Simulation summary

crystal & space group & system & theory & remark & result & experimental value \\
\hline
L12 PtAu$_{3}$ & - & - & PBE & doubtful & density of states within about 0.4 eV of the Fermi energy 0.442 states/eV per atom & - \\
rock-salt NbC & Fm$\bar{3}$m & (001) biaxial strain, ε = -0.8% & PET-OMat-S (machine-learned potential) & - & elastic strain energy 3.010 meV/atom; average in-plane stress (σ$_{xx}$ + σ$_{yy}$)/2 (tensile > 0) -5.431 GPa & - \\
TaNb2CN2 & P3m1 & - & PBEsol & - & C$_{33}$ 825.8 GPa; C$_{44}$ 183.5 GPa; direction-averaged Drude plasma frequency 3.853 eV; basal-plane Drude plasma energy ħω_p 4.473 eV; Drude plasma energy ħω_p along the c axis 2.127 eV; direction-averaged ρλ 14.19 10⁻¹⁶ Ω m² & - \\
hexagonal MoP & - & under 16 GPa & r2SCAN & - & ab-plane electron-phonon resistivity at 300 K 10.01 μΩ cm; phonon-induced electrical resistivity in the c direction at 300 K 7.316 μΩ cm; λ$_{e}$-ph 0.263; electron mean free path λ (300 K) 12.88 nm & - \\
hexagonal AgCu$_{2}$In & P$\bar{6}$m2 & - & r2SCAN+D3(BJ)-ATM & - & cell volume per atom 17.5 Å3/atom & - \\
rhombohedral RbYS$_{2}$ & R$\bar{3}$m & - & PBEsol & - & density 3.752 g/cm3; ⟨d$_{NN}$⟩ 2.876 angstrom; lattice parameter along the a axis 4.017 angstrom; unit-cell parameter c 22.66 angstrom; mean bond length between the Rb site and its 6 nearest neighbours 3.275 angstrom & a = 4.044, c = 22.827 Å (302 K, diffraction) \\
cubic perovskite cesium cadmium fluoride & Pm-3m & - & PET-OMAD-S (machine-learned potential) & - & Voigt–Reuss–Hill shear modulus 25.78 GPa; Hill-averaged Young's modulus 67.85 GPa; C$_{11}$ 109.6 GPa; C$_{12}$ 37.47 GPa; C$_{44}$ 20.54 GPa; isotropic Poisson ratio (VRH) 0.316 & shear modulus = 28.04 GPa (cubic perovskite, 298 K, Hill average of single-crystal elastic constants, ultrasonic pulse), C11 = 107.8 GPa (elastic wave velocities), C12 = 40.5 GPa (elastic wave velocities), C44 = 25 GPa (elastic wave velocities), Poisson's ratio = 0.307 (perovskite (cubic), 298 K, Hill average from single-crystal constants, ultrasonic pulse) \\
zinc-blende BeTe & - & +2% uniaxial deformation along [111] & GFN1-xTB (tight binding) & - & cell volume per atom 21.7 Å3/atom & - \\
bcc Ta & - & (001) biaxial strain, ε = +3% & optB88-vdW & - & cell volume per atom 18.5 Å3/atom & unstrained Ta (Im-3m): volume = 18.01 Å³/atom (diffraction) \\
trigonal AgCuGe$_{2}$ & P$\bar{3}$m1 & - & PET-OMat-S (machine-learned potential) & - & lowest Γ-point phonon frequency excluding acoustic modes (imaginary reported as negative) 63.83 cm^-1 & - \\
antifluorite K2Se & Fm-3m & - & GW (G0W0@PBE) & - & calculated lowest direct bandgap 3.952 eV & - \\
LiI & Fm-3m & - & LDA & - & calculated lowest direct bandgap 4.503 eV & band gap = 6.1 eV (NaCl structure) \\